First-principles data

| compound | space group | system | functional | remark | result | experimental value |
|---|---|---|---|---|---|---|
| NbRu3Co2 | P-6m2, hexagonal | - | DFT (LDA) | - | electronic density of states near the Fermi level (within about 0.2 eV) 1.276 states/eV per atom; spin polarisation in the vicinity of the Fermi level 9.43 %; maximum spin magnetic moment on a single atom 0.991 μB | - |
| mercury peroxide | Pa-3, cubic | under 10 GPa pressure | DFT-HSE06 | - | volume 12.6 Å³ per atom | HgO2 (Pbca) at ambient pressure: volume 14.62 Å³/atom (diffraction) |
| ScAlN2 | R-3m, rhombohedral | - | SCAN | doubtful: it includes the strain energy of another functional's geometry | formation energy per atom -1.78 eV/atom | - |
| Li2YScSe2S2 | P2/m, monoclinic | - | DFT-PBEsol | - | volume 19.8 Å³ per atom | - |
| zirconia | C2/m, monoclinic | - | DFT-PBEsol | - | volume 14.7 Å³ per atom | ZrO2 (P21/c): volume 11.74 Å³/atom (diffraction) |
| YNi6P4 | P-6m2 | - | DFT-r2SCAN | - | electronic density of states near the Fermi level (within about 0.4 eV) 0.490 states/eV per atom | - |
| NbGa | Cmcm, orthorhombic | -0.5% (010) biaxial strain | DFT-r2SCAN | - | lowest optical phonon frequency at Γ (imaginary shown as negative) 95.77 cm⁻¹ | - |
| NbS2IBr | P-1, triclinic | in the NbSe2IBr lattice | r2SCAN+D3(BJ) | - | lowest optical phonon frequency at Γ (imaginary shown as negative) 58.24 cm⁻¹ | - |
| TiMo2Si6 | C222, orthorhombic | - | r2SCAN+SOC | - | volume 13.5 Å³ per atom | - |
| Ba2MgSb2 | Cmc21, orthorhombic | - | PET-MAD-S 1.6 (machine-learned potential) | - | lowest optical phonon frequency at Γ (imaginary shown as negative) 50.80 cm⁻¹; average lattice thermal conductivity at room temperature 1.371 W m⁻¹ K⁻¹; orientation-averaged phonon thermal conductivity at room temperature for isotopically pure material 1.380 W m⁻¹ K⁻¹ | - |
| KCaSb | P4/nmm, tetragonal | - | MVS | doubtful | direction-averaged hole mass m_h (harmonic mean) 2.210 m0 | - |
| TiGeO4 | I-4m2, tetragonal | -1% (001) biaxial strain | DFT (LDA) | - | volume 10.9 Å³ per atom | - |
| TiSn3SSe7 | P3m1, trigonal | - | HSE06+D3(BJ) | - | calculated E_g^dir 0.980 eV; direction-averaged hole mass m_h (harmonic mean) 0.226 m0 | - |
| Nb3IrNi2 | P4/mmm, tetragonal | - | PET-OMat-S (machine-learned potential) | - | volume 15.1 Å³ per atom | - |
| Be2Zn2TeSe3 | Pm, monoclinic | -2% (100) biaxial strain | DFT-PBEsol | - | total (electronic + ionic) dielectric constant 9.3 | - |
| Ta3Pb | Cmcm, orthorhombic | - | DFT-HSE06 | - | formation energy per atom 0.16 eV/atom | - |
| Ca2PbSnO6 | P21/c | - | MACE-MPA-0 (machine-learned potential) | - | volume 13.5 Å³ per atom | - |
| VCu7 | Fm-3m | - | DFT-HSE06 | - | formation energy per atom 0.06 eV/atom | - |
| SnPbGe2Si8 | P1, triclinic | +1.2% (010) biaxial strain | DFT-HSE06 | - | calculated E_g^dir 1.006 eV; energy relative to the unstrained structure 3.449 meV atom⁻¹; average of the two in-plane principal stresses (tension taken as positive) 1.985 GPa | - |
| Cs2NbF4 | I4/mmm, tetragonal | - | DFT-PBEsol | - | lowest optical phonon frequency at Γ (imaginary shown as negative) 31.15 cm⁻¹ | - |
| CuSn2GaO4 | C2/m, monoclinic | +3% axial strain along [001] at fixed cross-section | DFT-r2SCAN | - | energy relative to the unstrained structure 8.217 meV atom⁻¹; uniaxial stress (+ tensile, − compressive) 6.014 GPa | - |
| CsKRb2Mg4Sb4 | I4mm, tetragonal | - | AM05 | - | formation energy per atom -0.54 eV/atom | - |
| GaAlN2 | R-3m, rhombohedral | under 1.5 GPa pressure | DFT-r2SCAN | - | relative change in volume ΔV/V_0 -0.570 % | - |
| rocksalt sodium chloride | - | - | HSE06+BSE | - | index of refraction at 589 nm (excitons included) 1.776 | refractive index 1.5442 (at 589 nm, 293 K) |
| YScIn2N4 | P4mm | +1% biaxial strain in the (001) plane | HISS | without LO-TO splitting | highest optical phonon frequency at Γ 680 cm⁻¹ | - |
| GaAl5P3As3 | P3m1, trigonal | - | r2SCAN+SOC | - | formation energy per atom -0.64 eV/atom | - |
| Al2SSe2 | Imm2 | - | mBJ | - | calculated bandgap energy 3.21 eV | - |
| ScTlTe3 | Cmc21, orthorhombic | in the ScInTe3 lattice | rVV10 | - | lowest optical phonon frequency at Γ (imaginary shown as negative) 16.15 cm⁻¹ | - |
| Ca4MgTe5 | R-3m, rhombohedral | - | GAM | - | formation energy per atom -1.03 eV/atom | - |
| W3Ru | Fm-3m, cubic | - | PET-OMAD-S (machine-learned potential) | - | volume 15.2 Å³ per atom | - |
| ScCoNiB2 | I-4m2, tetragonal | - | AM05 | - | electronic density of states near the Fermi level (within about 0.2 eV) 0.409 states/eV per atom | - |
| Rb4TeSeS4 | Cm, monoclinic | in the Cs4TeSeS4 lattice | DFT-r2SCAN | without LO-TO splitting | highest optical phonon frequency at Γ 368 cm⁻¹ | - |